{"compound": "intermetallic CoCu", "space_group": "Cmmm", "system": "at 10 gigapascals", "method": "DFT-PBEsol", "magnetic moment [μB/atom]": 0.78}
{"compound": "Cd₄SSe₂Te", "space_group": "P3m1", "system": "biaxially strained by +0.5% in the (0001) plane", "method": "DFT-r2SCAN", "calculated band gap [eV]": 0.52}
{"compound": "zirconium disulfide", "space_group": "P3̄m1", "method": "optB88-vdW", "remark": "without LO-TO splitting", "highest zone-center phonon [cm-1]": 318, "experimental value": "highest zone-centre phonon = 335 cm⁻¹ (Raman at room temperature)"}
{"compound": "BaAl₂ZrO₆ (barium aluminum zirconium oxide)", "space_group": "R32", "method": "DFT-PBEsol", "volume [Å³/atom]": 10.7}